Simulation summary

Zn4O3S(100) surface in I-42m, 11.9 Å thick film | DFT-r2SCAN | mean nearest-neighbor separation 1.949 angstrom | film thickness (nucleus to nucleus) 10.43 angstrom | minimum atomic pair distance r_min 1.768 angstrom
Al6AuBa in P4/mmm | DFT-r2SCAN | unit-cell parameter a 4.470 angstrom | unit cell dimension c 8.493 angstrom
YWO4 in Cmmm, neutral O vacancy (4-fold site), 24-atom cell, from the pure elements | vdW-DF-C09 (remark: doubtful: it includes the strain energy of another functional's geometry) | E_form 4.55 eV
Sc5NO5 in C2/m, neutral O vacancy (site 3 of 3), 33-atom cell, from the pure elements | DFT-HSE06 (remark: doubtful: it includes the strain energy of another functional's geometry) | E_form 6.63 eV
InScS2 in R-3m, Cd_In center, 1-in-7 replacement | DFT-HSE06 (remark: doubtful: the moment doesn't fit the electron count, so bands are partly filled on this k-mesh) | calculated E_LUMO − E_HOMO 0.000 eV | net spin magnetisation per cell 0.750 Bohr magnetons | highest spin magnetic moment among all atomic sites 0.227 Bohr magnetons
Mo2TiZrC4(010) surface in C2/m, 6.2 Å thick film | DFT-PBEsol | mean nearest-neighbor separation 2.052 angstrom | film thickness (nucleus to nucleus) 4.694 angstrom | minimum atomic pair distance r_min 1.966 angstrom
CuYSTe(010) surface in P2_1/c, 3.7 Å thick film | DFT-PBEsol | calculated band-gap energy 1.62 eV
Mg2Pd4In3 in P-3m1, (11-20) surface, 9.1 Å film | DFT-r2SCAN | electron work function 4.31 eV
Li8TaO6 in R-3 | DFT (LDA) | near-Fermi-level density of states (DOS, window half-width ≈ 0.4 eV) 0.360 states/eV per atom
Ti2Se3(10-11) surface in R-3c, 10.3 Å thick film | HSEsol | electron affinity 4.87 eV
rhombohedral Ni3Se2(0001) surface, 9.5 Å thick film | DFT (LDA) | near-Fermi-level density of states (DOS, window half-width ≈ 0.2 eV) 0.937 states/eV per atom
ZnAgRbSe2 in C2/m, Cd_Ag center, 1-in-6 replacement | r2SCAN+rVV10 | energy of substitution 0.95 eV
Mg3N2 in P63/mmc | DFT-HSE06 | calculated largest spacing between adjacent energy levels near the Fermi level 2.523 eV | calculated E_LUMO − E_HOMO 2.523 eV; vs experiment: Mg3N2 (Ia-3): band gap = 2.8 eV
V4GaIn3O16 in C2 | mBJ | hole effective mass (harmonic mean over directions) 1.868 m_e
Zn5Pd, (010)-oriented film, roughly 12 Å in thickness, outermost Zn sites occupied by Mg | DFT-HSE06 (remark: doubtful) | near-Fermi-level density of states (DOS, window half-width ≈ 0.2 eV) 0.242 states/eV per atom
Sr2SiF8(001) surface in C2/m, 4.4 Å thick film | vdW-DF3-opt2 (remark: doubtful: it includes the strain energy of another functional's geometry) | surface energy γ 0.44 J/m²